First-principles data

Experiment gives unstrained InAs (F-43m) a band gap of 0.35 eV (298 K). With DFT-r2SCAN, we obtain for zinc-blende InAs in #216 (-2% uniaxial deformation along [001]) (remark: doubtful: so small a gap may close between the k-points) a computed energy band gap of 0.0 eV.

With DFT-PBE, we obtain for trigonal VW2MoS8 in #156 (P = 1.5 GPa) a density of states within about 0.4 eV of the Fermi energy of 0.157 states/eV per atom, a spin polarization near EF of -21.01 % and a highest spin moment of any atom of 0.799 μB.

Calculations on hexagonal ordered HgS0.5Se0.5 in #186 with SevenNet-l3i5 (machine-learned potential) yield a C44 of 11.26 GPa, a ν (Hill average) of 0.372, a polycrystalline longitudinal sound velocity of 2.917 km/s, a shear sound speed (polycrystalline) of 1.316 km/s and an elastic Debye temperature θD of 143.8 K.

Calculations on rhombohedral Hf5CN4 in #166 (+2% uniaxial deformation along [0001]) with SevenNet-l3i5 (machine-learned potential) yield an E_strain of 4.185 meV per atom and a uniaxial tensile stress (negative in compression) of 5.684 GPa.

With DFT-PBE, we obtain for orthorhombic ordered Zn0.8Hg0.2Te in #44 a mean atomic volume of 31 Å³/atom.

Calculations on monoclinic Fe2Co2Pd3Ni in #10 with PW91 yield a density of states within about 0.2 eV of the Fermi energy of 0.896 states/eV per atom, a spin polarization near EF of -69.91 % and a highest spin moment of any atom of 3.063 μB.

Calculations on tetragonal TiNbRu2 in #123 (shear strain of +1.2% between the [110] and [001] directions) with revTPSS yield a density of states within about 0.2 eV of the Fermi energy of 0.771 states/eV per atom and a ⟨vF⟩ of 3.358 10⁵ m/s.

Calculations on trigonal NbWSe4 in #164 with GFN1-xTB (tight binding) (remark: without LO-TO splitting) yield a highest-frequency Γ mode without LO–TO splitting of 303 1/cm.

With GW (G0W0 from PBE), we obtain for orthorhombic ordered Ge0.25Si0.75O2 in #71 ((010) plane strained biaxially by +3%) a computed energy band gap of 5.5 eV.

As measured, unstrained Fe0.75Co0.25 (alloy, Im-3m) has a saturation moment per atom of 2.45 μB (magnetization). With DFT-PBE, we obtain for tetragonal CoFe3 in #123 ((001) plane strained biaxially by -1.5%) a magnetic moment of 2.3 μB/atom.

With EAM (force field), we obtain for Mo12Pt2AgAl in P2/m a bulk elastic modulus of 234 GPa.

Calculations on orthorhombic ordered Si0.5Ge0.5 in #40 with PET-MAD-S 1.6 (machine-learned potential) yield a mean atomic volume of 21 Å³/atom.

Calculations on orthorhombic ordered W0.5Mo0.5O3 in #65 with DFT-r2SCAN (remark: doubtful: it includes the strain energy of another functional's geometry) yield an E_form of -2.1 eV/atom.

With HSE06@PBE, we obtain for monoclinic LuAlO3 in #12 a computed energy band gap of 6.2 eV.

Calculations on monoclinic CdSnSi2O7 in #5 with PBE0 yield a computed Eg (direct) of 5.281 eV.

With DFT-PBEsol, we obtain for hexagonal HCdSeCl in #186 an orientationally averaged electronic relative permittivity εr,∞ of 4.295 and a directionally averaged long-wavelength refractive index of 2.072.

With DFT-PBE, we obtain for monoclinic Mn2Fe3Ni5 in #10 ((001) plane strained biaxially by +3%) a mean atomic volume of 12 Å³/atom.

With DFT-PBEsol, we obtain for NiCu2 in Fm-3m a min. optical phonon freq. at Γ (imag. as negative) of 190.8 1/cm.

With PET-OMat-S (machine-learned potential), we obtain for monoclinic V2TaTiC4 in #12 an E_form of -0.6 eV/atom.

With DFT-PBE, we obtain for trigonal Mg4S2SeTe in #156 ((0001) plane strained biaxially by -1.5%) an E_strain of 3.217 meV per atom and an average in-plane stress (σxx + σyy)/2 (tensile > 0) of -1.304 GPa.

With DFT-PBE, we obtain for monoclinic TiSi3O8 in #10 a density ρ of 4.144 g/cm3, a mean nearest-neighbour (NN) spacing of 1.811 angstrom, a lattice parameter along the a axis of 4.335 angstrom, a b lattice parameter of 2.749 angstrom, a c lattice constant of 8.746 angstrom and an angle β between the conventional lattice vectors a and c of 90.09 deg.

In the lab, GaSb (zincblende, F-43m) shows a shear modulus of 35.4 GPa (isotropic polycrystal average) and a Young's modulus of 88 GPa (isotropic polycrystal average). Calculations on wurtzite GaSb with DFT-PBEsol yield a polycrystalline shear modulus in the Voigt-Reuss-Hill approximation of 30.08 GPa, a modulus of elasticity (Hill average) of 75.41 GPa, a C11 of 95.97 GPa, a C12 of 33.46 GPa, a C13 of 22.75 GPa and a C33 of 108.9 GPa.

Calculations on rhombohedral LiYPCl in #160 (+2.25% equibiaxial strain in (0001), other strain components zero) with PBE+D3(BJ) yield an electron band mass of 0.88 m_e.

With DFT (LDA), we obtain for rock-salt SnP in #225 a density of states within about 0.2 eV of the Fermi energy of 0.310 states/eV per atom, a ⟨vF⟩ of 14.27 10⁵ m/s and a structural energy difference relative to the P-3m1 form of -68.83 meV per atom.